{"formula": "Cu2NiPt", "sg": "P4/mmm", "case": "on the lattice of Cu2NiCo", "xc": "r²SCAN", "remark": "doubtful: the average over energy may be far from the value at the Fermi level itself, and can even change the other way", "DOS near EF (about ±0.2 eV) [states/eV per atom]": 0.888}
{"formula": "SO₃", "sg": "P2₁/c, #14", "case": "biaxially strained by +1.5% in the (001) plane", "xc": "r2SCAN+D3(BJ)", "cell volume per atom [Å³ per atom]": 13, "observed": "unstrained SO3 (P21/c): volume = 13.78 Å³/atom (diffraction)"}
{"formula": "MgHg4S4Se", "sg": "R3m", "xc": "BEEF-vdW", "theoretical bandgap energy [eV]": 0.0}
{"formula": "KRbO2", "sg": "Imm2", "xc": "GGA-PBEsol", "remark": "without LO-TO splitting", "highest phonon wavenumber at q = 0 (without LO–TO splitting) [1/cm]": 845}